[r²SCAN] Y3GaC (Pnma): density = 5.09 g/cm³, cohesive energy = 5.18 eV/atom, states at Fermi level = 0.06 per eV per atom
[r²SCAN] NaLaSi4 (P-3m1, no. 164): shear modulus = 32 GPa, Young's modulus = 80 GPa
[r²SCAN] KAs3O5 (C2/m, no. 12): density = 3.15 g/cm³, energy above competing phases = 44 meV/atom, cohesive energy = 4.03 eV/atom
[r²SCAN] La3Pd2 (R-3, no. 148): magnetic moment = 0.00 μB/atom
[r²SCAN] Y5TaN6 (C2/m, no. 12): surface energy of the lowest termination of the easiest face = 1.17 J/m², work function of the lowest termination of the easiest face = 1.58 eV
[r²SCAN] Ir3PdSb4 (P63/mmc): magnetic moment = 0.00 μB/atom
[r²SCAN] pyrite-type iridium(IV) selenide: formation energy = -0.29 eV/atom
[r²SCAN] Pt8PSe7 (R3m): volume = 20.3 Å³/atom
[r²SCAN] TiRu2OsAl2 (P-3m1): volume = 13.8 Å³/atom
[r²SCAN] Cu2FeS3 (Imm2, no. 44), (011) surface plane, slab: large: adsorption energy of COOH by r2SCAN = -0.94 eV, adsorption energy of HCOO by r2SCAN = -1.16 eV, adsorption energy of COOH less that of HCOO by r2SCAN = 0.22 eV
[the study of a defect in HSE06 (with r2SCAN+rVV10's lattice and size correction)] CuBe2GaTe4 (Pmn21, no. 31), hydrogen in an interstitial position: defect's donor level by HSE06, below the conduction-band bottom = 1.02 eV, defect's acceptor level by HSE06, above the valence-band top = 0.59 eV, defect's deepest level by HSE06, from the nearer band edge = 0.59 eV, formation energy of interstitial H⁺ at the valence-band top, from H2 gas, by HSE06 = 1.54 eV
[r2SCAN+rVV10] KScPt3 (P4mm, no. 99), (001) surface plane: surface energy = 0.18 J/m2
[r2SCAN+D4] AsPSe3 (Pnn2, no. 34): theoretical least direct gap = 1.60 eV
[the study of adsorption in BEEF-vdW (on RPBE's structures)] pyrite-type iridium(IV) oxide, (111) surface plane: spread of the adsorption energy of H over BEEF-vdW's ensemble = 0.16 eV, spread of the adsorption energy of S over BEEF-vdW's ensemble = 0.18 eV, spread of the adsorption energy of H less that of S over BEEF-vdW's ensemble = 0.15 eV
[r2SCAN+rVV10] WAs2S2 (Pc, no. 7): magnetic moment = 0.00 μB/atom
[HSE06, as a correction to r2SCAN+rVV10] NaLuP2S6 (C2), (001) surface: ionisation energy by HSE06 = 7.38 eV, electron affinity by HSE06 = 3.76 eV
[HSE06] Cd31ReTe24Se8 (Cmm2, no. 35): theoretical band gap = 0.90 eV
[QSGW] Ruddlesden-Popper barium orthoplumbate (I4/mmm, no. 139): theoretical band gap = 3.88 eV [measured: band gap = 1.7 eV (tetragonal, powder)]
[r2SCAN+D4] Ra4Hg4As (P-3m1): magnetic moment = 0.00 μB/atom
[r2SCAN+rVV10] Sr2MgN2 (P21/m, no. 11): formation energy = -0.79 eV/atom
[r²SCAN] Ni3BeSi2 (Pnma, no. 62): theoretical band gap = 0.00 eV
[r²SCAN] MnGa3Nb11WO36 (P1, no. 1): shear modulus = 57 GPa, Young's modulus = 144 GPa
[r²SCAN] CuAl2VN4 (Pmn21, no. 31): shear modulus = 84 GPa, Young's modulus = 220 GPa
[r²SCAN] Sc9Ti3N13 (R3, no. 146), neutral nitrogen vacancy defect, N-rich conditions: formation energy = 2.73 eV
[HSE06] gamma-trisilicon tetranitride (Fd-3m, no. 227): theoretical band gap = 4.76 eV [measured: band gap = 5.05 eV]
[r²SCAN] PaPd6Bi (P4/mmm, no. 123): volume = 17.5 Å³/atom
[r²SCAN] Na2Lu4Si8PN17 (P1, no. 1): shear modulus = 102 GPa, Young's modulus = 257 GPa
[rev-vdW-DF2] Tl2CaO2 (R-3m): volume = 19.4 Å³/atom
[r2SCAN+U] Ca4NiCo3Si8O24 (P1, no. 1): volume = 11.1 Å³/atom
[r²SCAN] Pt7IrO15F (P31), (10-10) surface (remark: may be polar): surface energy = 1.64 J/m2
[r²SCAN] KBaBi6 (Fm-3m, no. 225): magnetic moment = 0.00 μB/atom
[r2SCAN+rVV10] AgGaP2S6 (P21, no. 4), (100) surface plane (remark: perhaps lowered by a distortion): surface energy = 0.39 J/m2